ordered Na0.75Li0.25AlO2 [C2, No. 5], V_Na[0] defect (site 2 of 2), 32-site supercell
functional: DFT-r2SCAN
M_tot per cell: 1 μ_B
largest local magnetic moment (spin contribution): 0.137 μ_B

MgCu2-type Al2Sr, V_Sr[0] defect, 24-site supercell
functional: DFT-PBEsol
DOS near E_F (about ±0.4 eV): 0.548 states/eV per atom

ordered CdSe0.1S0.1Te0.8 [Cm, No. 8]
functional: Stillinger-Weber (force field)
Hill shear modulus: 21.97 GPa
E_Hill: 56.73 GPa
frequency of the highest optical mode at Γ in the computed cell: 327.7 1/cm
E_mix (ref. Cd5SeTe4 and Cd5STe4, both R3m): -0.398 meV/atom
ν_VRH: 0.291
longitudinal wave velocity of the polycrystalline aggregate: 3.587 km/s

MgZn3O4 [P3m1], neutral O vacancy (site 3 of 4), 32-atom cell, from the pure elements
functional: MACE-MPA-0 (machine-learned potential)
defect formation energy: 5.93 eV

312 MAX phase Ti3C2Ge, Zr_Ti defect (6-fold site), sublattice concentration 1/24
functional: DFT-PBEsol
a-axis lattice constant: 3.077 Å
length of lattice vector c: 17.77 Å
doped-site bond distance d_avg, averaged over the 6 nearest neighbours: 2.252 Å
relative variation of the volume per atom: 1.215 %

Y2LuLaO6 [Pm, No. 6]
functional: DFT-PBEsol
remark: doubtful
hole effective mass (harmonic mean over directions): 1.069 m_0

GeSiN2O [Cc, No. 9], Ge_Si[0] defect, 30-atom cell, chemical potentials of the pure elements
functional: DFT (LDA)
defect formation energy: 2.89 eV

ordered Hf0.5Zr0.5SeTe [P2/m, No. 10]
functional: DFT-r2SCAN
DOS near E_F (about ±0.2 eV): 0.081 states/eV per atom

ordered HfS1.25Se0.75 [Cm, No. 8], sheet, 1-layer slab
functional: r2SCAN+D3(BJ)
ionization potential (IP): 6.26 eV

NbC [I4/mmm, No. 139], B_i[0] defect, (001) biaxial strain ε = +1.6%, 32-atom cell, C-rich limit
functional: DFT-PBEsol
defect formation energy: 2.48 eV

Fe2SSe [P4mm], sheet, 1 layer
functional: PBE+D3(BJ)
remark: doubtful
energy of cleavage: 0.50 J m⁻²

ThCu2Si2 [I4/mmm], Sr substituting for Th, 1 in 5
functional: DFT-r2SCAN
DOS near E_F (about ±0.4 eV): 0.241 states/eV per atom

CaMgO2 [R-3m, No. 166], V_O[0] defect, 28-site supercell
functional: DFT-PBEsol
theoretical largest energy gap near the Fermi level: 2.298 eV
theoretical energy gap between occupied and unoccupied states: 1.414 eV

BAs [P63/mmc, No. 194], sheet, 2-layer stack
functional: DFT-HSE06
theoretical minimum vertical band gap: 0.614 eV
experiment: bulk BAs (zinc blende, F-43m): smallest direct gap = 4.12 eV (300 K, spectroscopic ellipsometry)

Pb2Pd(1 0 1) slab [I4/mcm, No. 140], 8.9-Å-thick slab
functional: DFT-PBEsol
E_vac − E_F: 4.03 eV

ordered Al0.5Ga0.5As [P4/mmm, No. 123]
functional: DFT-PBEsol
B_0: 86 GPa

VScSi2(1 0 0) slab [Pmn21, No. 31], 3.6-Å-thick slab
functional: TPSS
E_vac − E_F: 4.12 eV

2H-MoSe2, V_Mo[0] defect, (0001) biaxial strain ε = +3.6%, 24-atom cell, Mo-rich limit
functional: DFT (LDA)
remark: doubtful: it includes the strain energy of another functional's geometry
defect formation energy: 5.24 eV

SiGe [Cm]
functional: DFT-HSE06
theoretical largest energy gap near the Fermi level: 1.222 eV
theoretical energy gap between occupied and unoccupied states: 1.222 eV
experiment: Si0.5Ge0.5 (alloy, amorphous): optical gap = 1.45 eV (film, hydrogenated a-Si,Ge:H, about 50 at.% Ge, glow discharge, Tauc plot)

AlGa2Sb3(1 1 0) slab [C2221, No. 20], 17.4-Å-thick slab
functional: r2SCAN+D3(BJ)-ATM
theoretical E_g: 0.68 eV

C15 W2Hf [Fd-3m, No. 227], V_Hf[0] defect, 24-atom simulation cell, W-rich chemical potentials
functional: r2SCAN+rVV10
remark: doubtful: it includes the strain energy of another functional's geometry
defect formation energy: 6.51 eV

matlockite-type BaFI(1 0 0) slab, 4.6-Å-thick slab
functional: PBE+D3(BJ)
remark: doubtful: it includes the strain energy of another functional's geometry
surface energy σ: 0.32 J m⁻²

Si3GeSn2 [I-4m2, No. 119]
functional: DFT-PBEsol
B_0: 67 GPa

PtNa2C2(11-20) slab [P-3m1, No. 164], 4.5-Å-thick slab
functional: DFT-r2SCAN
surface energy σ: 0.47 J m⁻²